Simulation summary

BaFe2As2O8 (space group R-3) | PBE+U | net magnetic moment 0.6 μB/atom
monoclinic ordered Ba$_{0.5}$Sr$_{0.5}$ZrO$_3$ (space group Pm) | PBE | formation energy -3.3 eV/atom
monoclinic TaTi$_3$Zn$_2$Si$_2$ (space group C2/m) | optB88-vdW (remark: doubtful: it includes the strain energy of another functional's geometry) | energy relative to the Fmm2 order -10.38 meV/atom
cubic Ti$_4$PdPt$_3$Ge$_4$ (space group P-43m) | PBEsol | lowest optical phonon at the zone centre (negative if imaginary) 104.9 cm⁻¹ | birefringence (extraordinary less ordinary index) 0.000
rhombohedral EuPbSeTe (space group R3m), biaxial ε$_∥$ = -0.75%, (0001) plane | PBEsol | volume 30 Å³/atom
monoclinic ordered Ga$_{0.75}$Al$_{0.25}$Sb$_{0.5}$As$_{0.5}$ (space group Cm) | SevenNet-0 (machine-learned potential) | bulk modulus 47 GPa
orthorhombic W$_2$Ag (space group Fmmm), -1.5% uniaxial strain parallel to [100] | PET-OMAD-S (machine-learned potential) | volume 16 Å³/atom
tetragonal ScSi$_2$NbO$_8$ (space group I-4m2) | RPBE (remark: doubtful: it includes the strain energy of another functional's geometry) | formation energy -2.7 eV/atom
orthorhombic ordered PbZr$_{0.5}$Ti$_{0.5}$O$_3$ (space group Pmm2), biaxial ε$_∥$ = +1.5%, (010) plane | HSE06 | calculated smallest direct gap 3.637 eV
Zn2InAl3O8 (space group R-3m) | PBEsol (remark: without LO-TO splitting) | highest zone-center phonon frequency 691 cm-1
hexagonal NbCo$_6$Ge$_3$Si$_3$ (space group P6mm), applied [0001]–[1-100] shear of +4.5% | PBE | density of states within about 0.4 eV of the Fermi level 0.658 states/eV per atom
hexagonal ordered Mg$_{0.5}$Zn$_{0.5}$ (space group P6$_3$/mmc), biaxial ε$_∥$ = -1%, (0001) plane | PBEsol | lattice constant a 5.172 Å | lattice constant c 8.960 Å | density 4.304 g/cm³ | mean distance to the nearest neighbour 2.727 Å | shortest distance from Mg to its first shell of neighbours 2.714 Å | longest distance from Mg to its first shell of neighbours 3.241 Å
orthorhombic ZrO$_2$ (space group Pca2$_1$), -1.6% uniaxial strain parallel to [001] | r2SCAN0 | calculated smallest direct gap 6.803 eV; vs observed: unstrained ZrO2 (monoclinic, P21/c): smallest direct gap = 5.3 eV (electron energy loss spectroscopy)
monoclinic Ga$_4$Al$_2$P$_3$As$_3$ (space group Cm), +1% uniaxial strain parallel to [010] | PBEsol | mean electron effective mass 0.09 m_e
monoclinic ordered Ta$_{0.5}$Nb$_{0.5}$P$_2$ (space group Cm) | PBEsol | lattice constant a 8.828 Å | lattice constant b 3.246 Å | lattice constant c 7.483 Å | density 7.051 g/cm³ | mean distance to the nearest neighbour 2.449 Å | β of the conventional cell 119.1 °
hexagonal WHfS$_2$Te$_2$ (space group P-6m2), biaxial ε$_∥$ = -3%, (0001) plane | LDA (VWN) | density of states within about 0.2 eV of the Fermi level 0.538 states/eV per atom